the Ca-Ag compound CaAg [Pm3̄m] was studied in MS-B86bl, where its calculated band gap E_g equals 0.0 eV.
The (0 1 0) face of Ni-Yb compound NiYb [Pnma] (11.7 Å thick layer) was studied in HSE (remark: 4f levels left out), where its calculated band gap E_g equals 0.0 eV.
the zinc tin sulfide Zn₂SnS₄ [P4̄2m] was studied in HSE, where its calculated band gap E_g equals 2.4 eV.
Within GGA-PBEsol, AgBC4N4 [P-43m] is found to have a calculated band gap E_g of 4.2 eV.
Within SG4, Bi2Sb2Ga2Te9 [C2/m] is found to have a calculated band gap E_g of 0.0 eV.
Mg2AgAlS4 [I-42m] was studied in DFT-LDA, where its calculated band gap E_g equals 2.2 eV.
Within HSE, the (001) surface of CoCu3Sn6 [P21/c] (9.1 Å film) is found to have a calculated band gap E_g of 0.0 eV.
a (0 1 0)-oriented Al5 As1 P4 surface [Cm] (7.8 Å thick layer) was studied in HSE, where its calculated band gap E_g equals 2.0 eV.
The (0 1 0) face of calcium arsenide CaAs₂ [Pnma] (5.7 Å thick layer) was studied in HSE, where its calculated band gap E_g equals 0.0 eV.
The (110) surface of Sc2ZrPd [P4/mmm] (4.6 Å film) was studied in HSE, where its calculated band gap E_g equals 0.0 eV.
Measurements on bulk Rb2Te (phase not stated) find a band gap of 3.3 eV. a (0 1 0)-oriented alpha-Rb₂Te surface [Pnma] (5.5 Å thick layer) was studied in HISS, where its calculated band gap E_g equals 2.2 eV.
Within MN12-SX, La1 O2 S1 Sc1 [Cmcm] is found to have a calculated band gap E_g of 3.6 eV.
As measured, HfO2 (phase not stated) has a band gap of 6.0 eV (gate oxide). the hafnium oxide HfO₂ [Pca2₁] was studied in r²SCAN, where its calculated band gap E_g equals 4.9 eV.
Within r²SCAN, In4AsSb3 [C2/m] is found to have a calculated band gap E_g of 0.0 eV.
Within r²SCAN, the (100) surface of La2ScTe2S2 [I4/mmm] (7.2 Å film) is found to have a calculated band gap E_g of 0.0 eV.
Within revPBE0, the copper titanium telluride Cu₄TiTe₄ [I4̄2m] is found to have a calculated band gap E_g of 2.4 eV.
the Ta-Nb-V compound Ta₃NbV [C2/m] was studied in HSE, where its calculated band gap E_g equals 0.0 eV.
Measurements on bulk SiO2 (P42/mnm) find an optical gap of 8.75 eV (single crystal, 290 K, optical absorption threshold). The (0 0 1) face of stishovite (SiO₂) [P4₂/mnm] (9.4 Å thick layer) was studied in HSE, where its calculated band gap E_g equals 4.5 eV.
Within optB88-vdW, a sheet of Al3 B5 N5 P3 [Cm] (1L) is found to have a calculated band gap E_g of 1.0 eV.
Ir2Pt2Ni3 [C2/m] was studied in HISS, where its calculated band gap E_g equals 0.0 eV.
Experiment gives Bi2Te2Se (R-3m) a band gap of 0.3 eV (n-type). Within DFT-LDA, the (001) surface of Bi2Te2Se [P21/m] (11.9 Å film) (remark: doubtful: the gap is so narrow that the bands may be crossed or inverted) is found to have a calculated band gap E_g of 0.1 eV.
Within vdW-DF-cx, the (1 0 0) face of Au-Ag-In compound Au₆AgIn₂ [P4₂/mnm] (13.3 Å thick layer) is found to have a calculated band gap E_g of 0.0 eV.
The (101̄0) face of Hf-Rh-Co-Al compound Hf₃RhCo₂Al₃ [P6̄2m] (5.9 Å thick layer) was studied in GGA-PBEsol, where its calculated band gap E_g equals 0.0 eV.
The (1 0 0) face of hafnium vanadium germanide HfVGe [P4/nmm] (11.0 Å thick layer) was studied in HSE, where its calculated band gap E_g equals 0.0 eV.